DFT results

PBE+D3(BJ) gives a nanosheet of Zr2Sn2SSe7 in No. 8 (2-layer slab) a mean distance to the nearest neighbour of 2.651 Å, a height between the outermost atoms of 9.317 Å and a mean spacing of the layers of 6.064 Å.
DFT (r2SCAN) gives AgCu2Sn in No. 63 a formation energy of 0.09 eV per atom.
DFT-PBEsol predicts that thortveitite-type scandium disilicate has a volume of 11.5 Å³ per atom. In the lab, it shows a volume of 11.47 Å³/atom (diffraction).
DFT-PBE gives the (010) surface of Zn4SSeTe2 in Cm (8.3 Å film) a calculated band gap of 1.88 eV.
HSE06@PBE predicts that the N_{O} defect (next to 3 Nb) in B-niobium pentoxide in No. 15 (1 in every 20 substituted) has a calculated gap between filled and empty levels of 2.483 eV, a net spin moment of the cell of 1 μB and a largest spin moment on one atom of 0.260 μB.
PBE+D3 predicts that a nanosheet of Bi4Sb2Se6Te3 (remark: doubtful: it includes the strain energy of another functional's geometry) has an energy of mixing from Bi2Se2Te and Sb2Se2Te as such sheets of -2.036 meV/atom.
DFT (LDA) gives the Sb_{Sn} defect in ZrSnS3Se in No. 156 (1 in every 4 substituted) (remark: doubtful: it includes the strain energy of another functional's geometry) a substitution energy of 0.91 eV.
r²SCAN+rVV10 gives PtCoCu2Al4 in No. 25 a density of states within about 0.4 eV of the Fermi level of 0.312 states/eV per atom.
optB88-vdW gives Au4In4Sn3Sb in No. 6 a density of states within about 0.4 eV of the Fermi level of 0.390 states/eV per atom.
DFT-PBEsol gives the (0 1 0) TaNb2N3 surface in No. 8 (t_film = 8.8 Å) a density of states within about 0.2 eV of the Fermi level of 0.524 states/eV per atom.
HSEsol predicts that the neutral H_{i} defect in Sr3VRuO7 in No. 107 (24-atom simulation cell) has a net spin moment of the cell of 5.001 μB and a largest spin moment on one atom of 1.118 μB.
PET-OMAD-S (machine-learned potential) predicts that a neutral N vacancy (next to 2 In, 1 Sc and 3 Y) in Y2ScInN4 in I-4m2 (32-atom cell, from the pure elements) has a formation energy of 2.16 eV.
DFT-PBEsol gives the Pb_{Al} defect (site 2 of 2) in Zn3Al2SnO8 in No. 8 (1 in every 4 substituted) a substitution energy of 6.89 eV.
DFT (r2SCAN) predicts that a nanosheet of CuGaI4 in No. 12 (3-layer slab) has a calculated band gap of 0.00 eV.
HSE06@PBE predicts that the (0 1 0) ordered Sn0.5Ge0.5N surface in No. 46 (t_film = 7.8 Å) has a calculated smallest direct gap of 2.543 eV.
DFT (LDA) predicts that a nanosheet of Ti2N2ClBr in No. 160 (1 layer thick) (remark: doubtful) has an electron affinity of 5.16 eV.
DFT-PBEsol gives the (0 1 0) In2GaSb3 surface in No. 44 (t_film = 13.5 Å) an electron affinity of 4.19 eV.
DFT (r2SCAN) gives Zr2CSi in No. 26 a density of states within about 0.4 eV of the Fermi level of 0.283 states/eV per atom.
SCC-DFTB+LJ (tight binding) predicts that the N_{C} defect in a sheet of carbon (1 in every 32 substituted) (remark: doubtful) has a net spin moment of the cell of 0.000 μB and a largest spin moment on one atom of 0.000 μB.
DFT (r2SCAN) gives MgCdHf2Re4Fe4 in No. 1 (remark: doubtful: it includes the strain energy of another functional's geometry) a formation energy of 0.03 eV per atom.
hybrid DFT (HSE06) predicts that the neutral V_{Cl} defect in ordered KI0.75Cl0.25 in No. 221 (32-atom simulation cell) has a calculated widest gap near the Fermi level of 4.247 eV, a calculated gap between filled and empty levels of 0.103 eV, a net spin moment of the cell of 1 μB and a largest spin moment on one atom of 0.004 μB.
HSE06@PBE predicts that the (1 1 0) thortveitite-type yttrium disilicate surface (t_film = 5.4 Å) has an ionization energy of 7.43 eV.
DFT-PBEsol gives ordered TaW0.5Mo0.5 in No. 71 a lowest optical phonon at the zone centre (negative if imaginary) of 147.0 cm⁻¹.
DFT (r2SCAN) predicts that TaNb2VO8 in No. 2 (remark: doubtful: it includes the strain energy of another functional's geometry) has a formation energy of -2.79 eV per atom.